A substitutional P impurity at the C site in Hf5ZrCN5 [No. 1] (1 of 4 replaced) was studied in PBE, where its density of electronic states g(E) within roughly 0.4 eV on either side of the Fermi level equals 0.295 states/eV per atom.
Within LDA, a (010)-oriented surface of MnP-type palladium monosilicide (3.5 Å thin film) (remark: doubtful) is found to have a density of electronic states g(E) within roughly 0.2 eV on either side of the Fermi level of 0.471 states/eV per atom.
Br substituting for Se (site 1 of 4) in In3GaSe4 [P3m1] (1 in 16) was studied in r2SCAN+D4 (remark: doubtful: it includes the strain energy of another functional's geometry), where its substitution energy E_sub equals 0.69 eV.
Within HSE06+D3(BJ), a (010)-oriented surface of In2GaSb2As [No. 8] (4.5 Å thin film) is found to have an ionisation energy of 5.31 eV.
Within GFN1-xTB (tight binding), ordered Ga0.875Al0.125Sb0.125P0.25As0.625 [No. 6] is found to have a G_VRH of 29.95 GPa, a Young's modulus E in the Hill approximation of 77.08 GPa and a maximum zone-centre phonon frequency ω_max of the modelled cell of 370.5 cm⁻¹.
A substitutional N impurity at the Se site in Sn3SeTe2 [No. 164] (1 of 4 replaced) was studied in MACE-MPA-0 (machine-learned potential), where its substitution energy E_sub equals 2.26 eV.
Within PBE, HfCoNiSi2 [No. 119] (remark: doubtful: it includes the strain energy of another functional's geometry) is found to have an enthalpy of formation of -0.71 eV per atom.
A (11-20)-oriented surface of TiSiC2 [No. 186] (4.8 Å thin film) was studied in PBE (remark: doubtful: it includes the strain energy of another functional's geometry), where its surface energy γ equals 2.10 J/m².
A (11-20)-oriented surface of InGaAlAs3 [No. 156] (4.1 Å thin film) was studied in PBE, where its computed band gap equals 1.76 eV.
A neutral Zn vacancy (site 1 of 2) in ordered Mg0.2Zn0.8O [No. 166] (40-site supercell) was studied in PBE, where its net spin magnetization integrated over the cell equals 1.965 μ_B and its largest single-site spin moment (m_max) equals 0.176 μ_B.
A substitutional Se impurity at the Cl site in monoclinic KO3Cl (1 of 8 replaced) was studied in r2SCAN, where its substitution energy E_sub equals -1.48 eV.
Within PBE, a (100)-oriented surface of ordered Sn0.5Si0.5O2 [No. 4] (4.6 Å thin film) is found to have a computed minimum direct band gap of 2.775 eV.
Within HSE06@PBE, the (100) surface of monoclinic GaAlO3 [C2/m] (5.9 Å film) is found to have a computed minimum direct band gap of 5.032 eV. Experimentally, GaAlO3 (alloy, R-3c) has a band gap of 6.45 eV (film, XPS energy-loss onset).
Within PBE, a (100)-oriented surface of YNi2Si2 [No. 139] (5.9 Å thin film) is found to have a density of electronic states g(E) within roughly 0.2 eV on either side of the Fermi level of 0.600 states/eV per atom.
A substitutional N impurity at the S site in ordered InSe0.5S0.5 [No. 31] (dopant: N, 25%) was studied in PBEsol, where its length of lattice vector a equals 3.935 Å, its cell length b equals 10.84 Å, its unit-cell parameter c equals 4.355 Å, its ⟨d⟩ from the doped site to its 3 NNs equals 2.108 Å and its atomic volume change ΔΩ/Ω0 equals -4.353 %.
A 2D slab of MnBi2S4 [No. 166] (1-layer) was studied in rev-vdW-DF2, where its cleavage energy equals 0.29 J/m².
Within LDA, a 2D slab of skippenite (Bi2Se2Te) (layer count 2) is found to have an ionisation energy of 5.52 eV.
A substitutional Sb impurity at the As site in omeiite (OsAs2) [No. 58] (1 of 16 replaced) was studied in r2SCAN, where its length of lattice vector a equals 5.459 Å, its cell length b equals 6.244 Å, its unit-cell parameter c equals 3.052 Å, its ⟨d⟩ from the doped site to its 4 NNs equals 2.586 Å and its atomic volume change ΔΩ/Ω0 equals 1.660 %.
A (110)-oriented surface of orthorhombic tridymite (silica) [No. 20] (4.4 Å thin film) was studied in rigid-ion Morse (force field), where its surface energy γ equals 1.31 J/m². In the lab, SiO2 (amorphous, fused silica) shows a mean surface energy of 0.3 J/m² (approximate, solid-vapour).
Within revPBE, the (110) surface of zinc-blende GaP [F-43m] (9.7 Å film) is found to have an ionisation energy of 5.31 eV. Experimentally, it has an ionisation energy of 6.01 eV ((110) face).
Within r2SCAN, Sc2GaN3 [No. 36] is found to have a length of lattice vector a of 10.73 Å, a cell length b of 6.184 Å and a unit-cell parameter c of 4.574 Å.
Within LDA, a (11-20)-oriented surface of AlB3P2As2 [No. 160] (5.1 Å thin film) is found to have a surface energy γ of 1.40 J/m².
A 2D slab of β-gallium selenide [No. 194] (1-layer) was studied in LDA, where its ionisation energy equals 5.88 eV. When GaSe (phase not stated) is measured, the ionisation energy is 5.4 eV.
Within r2SCAN, a (010)-oriented surface of In3AsSb2 [No. 44] (20.7 Å thin film) is found to have an electron affinity of 4.38 eV.
The (100) surface of AgAuSn [I4mm] (9.2 Å film) was studied in PBEsol, where its electron work function equals 4.31 eV.
A (110)-oriented surface of HfSnS4 [No. 88] (6.6 Å thin film) was studied in PBE0@PBE, where its computed band gap equals 1.48 eV.
A neutral Sb vacancy in rhombohedral antimony selenide [No. 166] (35-site supercell) was studied in PBE+D3(BJ), where its average outward movement of the atoms coordinating the defect site equals -0.005 Å and its largest displacement of a host atom equals 0.133 Å.
Within Stillinger-Weber (force field), ordered HgSe0.75S0.25 [No. 215] is found to have a V/N of 27.4 Å³/atom.
A neutral Si-on-C antisite (site 1 of 3) in Si5C3Ge2 [No. 8] (30-site supercell) was studied in PBEsol, where its density of electronic states g(E) within roughly 0.4 eV on either side of the Fermi level equals 0.130 states/eV per atom.
BaPbSr2Hf4O12 [I4/mmm] was studied in HSE06 (remark: doubtful: it includes the strain energy of another functional's geometry), where its formation energy referenced to the P4/mmm phases of BaSrHf2O6 and PbSrHf2O6 equals -0.073 meV atom⁻¹.
Within PBE, InPbI3 [No. 63] is found to have a mean electronic dielectric constant ε∞ of 6.720 and a directionally averaged long-wavelength refractive index of 2.592.
A substitutional N impurity at the O site (next to 2 Ti) in ordered Hf0.5Ti0.5O2 [No. 26] (dopant: N, 12.5%) was studied in PBEsol, where its net spin magnetization integrated over the cell equals 1 μ_B and its largest single-site spin moment (m_max) equals 0.515 μ_B.